Simulation summary

We ran r²SCAN on Ir₃Li (P6₃/mmc) and found that its largest site-resolved magnetic moment is 0.38 μ_B, its magnetic polarization J is 0.26 T, its spin polarization ratio at the Fermi energy (absolute value) is 31 % and its lowest energy among non-FM spin configurations, referenced to FM is 4 meV per magnetic atom.
We ran r2SCAN+rVV10 on As₂CdNa₂Ra (Pmc2₁) and found that its formation enthalpy is -0.74 eV/atom.
We ran r2SCAN+U on NaCoMoCl6 (P312) and found that its formation enthalpy is -1.40 eV/atom.
When Li₅P₃Ti (Imm2) is calculated with G0W0@r2SCAN, the calculated smallest vertical QP gap minus fundamental QP gap (G₀W₀ without e–h interaction) is 0.40 eV.
We ran r²SCAN on Li2Cd2Se3 (P-4m2) (no spin) and found that its bulk modulus is 44 GPa.
When CsPtRb (F4̄3m) is calculated with r2SCAN+rVV10, the ρ is 5.60 g/cc, the signed distance to the hull of all other phases (positive above) is 100 meV atom⁻¹ and the cohesive energy per atom is 2.59 eV/atom.
We ran r²SCAN on Rb3TmF6 (Fm-3m) and found that its ρ is 4.20 g/cc and its signed distance to the hull of all other phases (positive above) is 49 meV atom⁻¹.
We ran HSE on RbS₂Y (R3̄m) and found that its magnetic moment per atom is 0.00 μB/atom.
We ran GGA-PBE on BaBiCs (P4/nmm) and found that its formation enthalpy is -0.71 eV/atom.
We ran optB88-vdW on BiSbSi2Se6 (R3) and found that its ρ is 5.21 g/cc.
We ran r2SCAN+U on CaClMnO₂ (C2/m) and found that its magnetic moment per atom is 0.00 μB/atom.
When Cu₂NaTe₄Ti₂ (R3m) (ISPIN = 1) is calculated with r²SCAN, the formation enthalpy is -0.46 eV/atom.
When monoclinic FeNbO₄ (P2/c) is calculated with r²SCAN, the ρ is 5.40 g/cc and the cohesive energy per atom is 6.13 eV/atom.
We ran r²SCAN on YbCd2P2 (P-3m1) and found that its average volume per atom is 21.8 Å3/atom.
We ran PBE with spin-orbit coupling, by independent particles and with the shift to HSE06's gap on Hg4SeS3 (Pm) (gap: HSE06, wavelength: 589, thickness: 500) and found that its ε∞ (IPA+SOC) is 7.36.
We ran r²SCAN on B₂KO₆Ta (R3̄c) and found that its elastic shear modulus is 34 GPa and its Young modulus is 86 GPa.
We ran GGA-PBE on Ag₅Ba₂LaS₆ (C2/m) and found that its average volume per atom is 24.3 Å3/atom. Experimentally, it has a volume of 23.47 Å³/atom (diffraction).
We ran r²SCAN on Br₅MnRu (Cm) and found that its ρ is 4.60 g/cc, its signed distance to the hull of all other phases (positive above) is 62 meV atom⁻¹ and its cohesive energy per atom is 3.03 eV/atom.
We ran the learned potential PET-MAD, at its own relaxed structure and not DFT's on CuO₂Ru (R3̄m) and found that its volume after relaxation with a machine learning potential is 11.25 Å3/atom, its formation energy ΔEf with structures relaxed and evaluated by a machine-learned interatomic potential is -0.727 eV/atom and its formation energy with respect to competing phases, with relaxations and energies from the same ML interatomic potential is 159 meV atom⁻¹.
We ran r2SCAN+rVV10 on Cl₃Fe (Pnma) and found that its calculated smallest direct gap is 1.31 eV.
We ran r²SCAN on BaKO₄Ru (I4mm) and found that its formation enthalpy is -1.91 eV/atom.
When CdClF₂Tl (P4mm) is calculated with rev-vdW-DF2, the average volume per atom is 22.7 Å3/atom.
We ran r²SCAN on Bi₂NaO₆V (P2₁) and found that its bulk modulus is 65 GPa.
We ran r²SCAN on CdF₅Fe (C2/c) and found that its formation enthalpy is -2.53 eV/atom.